LiC6 (No. 65), N_C center, substituted fraction x = 1/24
functional: DFT (PBE)
ΔE_sub: 1.41 eV

GaAl2Sb3 (P3m1)
functional: HSE06@PBE
calculated largest energy gap near the Fermi level: 1.150 eV
calculated highest occupied to lowest unoccupied eigenvalue gap: 1.150 eV

rock-salt InN (Fm-3m), neutral In vacancy, 32-atom cell
functional: PBE+D3(BJ)
remark: doubtful
electronic density of states near the Fermi level (within about 0.4 eV): 0.388 states/eV per atom

(1 0 0)-oriented Hf2CSi surface (No. 44), 4.6 Å thick
functional: SevenNet-0 (machine-learned potential)
γ_surf: 2.02 J/m2

Ga3AlO6 (No. 8)
functional: LAK
calculated bandgap energy: 3.35 eV
measured: Al0.5Ga1.5O3 (alloy, monoclinic beta, C2/m): band gap 5.15 eV (film, XPS energy loss onset)

OsO2 (P42/mnm), neutral B interstitial, 24-atom cell, O-rich
functional: DFT (PBEsol)
formation enthalpy: 1.14 eV

Hf2Nb2C2PN (No. 139)
functional: DFT (PBEsol)
calculated bandgap energy: 0.00 eV

CsBaI3 (No. 62)
functional: DFT (r2SCAN)
calculated minimum vertical band gap: 4.184 eV

LaSiGeTaO8 (No. 119)
functional: DFT (PBEsol)
remark: doubtful
avg. distance from Ge to its 4 NNs: 1.767 Å

rock-salt BaTe (Fm-3m)
functional: DFT (PBEsol)
calculated minimum vertical band gap: 1.915 eV

indium arsenide (No. 44), V_As (q = 0) center, 32-atom supercell at +2.25% (110) epitaxial strain
functional: hybrid DFT (HSE06)
calculated largest energy gap near the Fermi level: 0.503 eV
calculated highest occupied to lowest unoccupied eigenvalue gap: 0.000 eV
largest local magnetic moment (spin contribution): 0.041 Bohr magnetons
measured: undoped InAs (zincblende, F-43m): band gap 0.35 eV (300 K)

Y2Sc2AlPN4 (Imm2), neutral Y vacancy (site 2 of 2), 30-atom cell
functional: DFT (PBEsol)
average outward displacement of the defect's nearest neighbors: 0.148 Å
maximum change in position of a host atom: 0.513 Å

scandium niobate (No. 26), V_Sc (q = 0) center, relative to the pure elements, supercell of 24 atoms
functional: DFT (PBE)
formation enthalpy: 13.34 eV

In2Ga3AlP6 (Cm)
functional: MACE-MPA-0 (machine-learned potential)
formation energy from the elements: -0.38 eV/atom

CdI2-type ferrous chloride
functional: DFT (LDA)
total magnetic moment per atom: 1.33 μB per atom
measured: FeCl2 (R-3m): saturation moment per atom 1.467 μB (single crystal, in a saturating field, 4.2 K, saturation magnetisation above the metamagnetic transition)

SnSi4C5 (No. 160), C_Si (q = 0) center (site 3 of 4), relative to the pure elements, supercell of 40 atoms
functional: DFT (LDA)
remark: doubtful: it includes the strain energy of another functional's geometry
formation enthalpy: 4.47 eV

boron phosphide (No. 194), free-standing 2D crystal, 1 monolayer
functional: MS2
calculated minimum vertical band gap: 1.225 eV
measured: BP (F-43m): smallest direct gap 4.25 eV (film, photo- and electroreflectance)

arsenic triselenide (No. 12), free-standing 2D crystal, 4-layer
functional: PBE+D3(BJ)
calculated bandgap energy: 0.63 eV
measured: bulk As2Se3 (phase not stated): optical gap 1.78 eV (single crystal, 298 K, photon energy where absorption coefficient is 100 cm-1)

PbSi3Ge4 (No. 115), V_Ge (q = 0) center (next to 4 Si), 32-atom supercell
functional: DFT (PBEsol)
average outward displacement of the defect's nearest neighbors: -0.637 Å
maximum change in position of a host atom: 2.275 Å

(1 0 0)-oriented ScTaAl2 surface (No. 31), 7.6 Å thick
functional: DFT (PBE)
γ_surf: 1.48 J/m2

Al2SeS, free-standing 2D crystal
functional: hybrid DFT (HSE06)
calculated largest energy gap near the Fermi level: 2.770 eV
calculated highest occupied to lowest unoccupied eigenvalue gap: 2.770 eV

C15 LaRu2, Ru_La (q = 0) center, 24-atom supercell
functional: DFT (PBE)
electronic density of states near the Fermi level (within about 0.4 eV): 1.401 states/eV per atom

GaIn3As4 (No. 160)
functional: hybrid DFT (HSE06)
calculated highest occupied to lowest unoccupied eigenvalue gap: 0.137 eV

MgSnAs2 (No. 160)
functional: vdW-DF-cx
remark: doubtful: it includes the strain energy of another functional's geometry
formation energy from the elements: -0.22 eV/atom

orthorhombic germanium monosulfide, free-standing 2D crystal, 3-layer
functional: rev-vdW-DF2
remark: doubtful
cleavage energy: 0.49 J/m2

Ti3GaO6 (No. 146)
functional: DFT (PBEsol)
formation energy from the elements: -2.67 eV/atom

sodium metasilicate (No. 36)
functional: AM05
average volume per atom: 13.1 Å³ per atom
measured: volume 12.58 Å³/atom (diffraction)

In3Ga2Al2As7 (No. 160), Te_As center (site 3 of 7), with 14.3% tellurium
functional: DFT (PBEsol)
unit-cell edge length a: 4.182 Å
c-axis lattice parameter: 73.52 Å
mean dopant-site bond length (CN = 4): 2.817 Å
relative change in volume per atom: 5.776 %

TiVO4 (No. 7)
functional: DFT (PBEsol)
formation energy from the elements: -2.75 eV/atom

CoNiGeSi (Pmn21), (010) surface, 5.3 Å film
functional: DFT (r2SCAN)
remark: doubtful: it includes the strain energy of another functional's geometry
γ_surf: 2.24 J/m2

In2AlPAs2 (No. 8), V_In (q = 0) center, 30-atom supercell
functional: LAK
remark: doubtful: the moment doesn't fit the electron count, so bands are partly filled on this k-mesh
net spin magnetisation per cell: 1.75 Bohr magnetons
largest local magnetic moment (spin contribution): 0.341 Bohr magnetons

PtPdSi2 (Pmc21)
functional: r2SCAN+SOC
formation energy from the elements: -0.59 eV/atom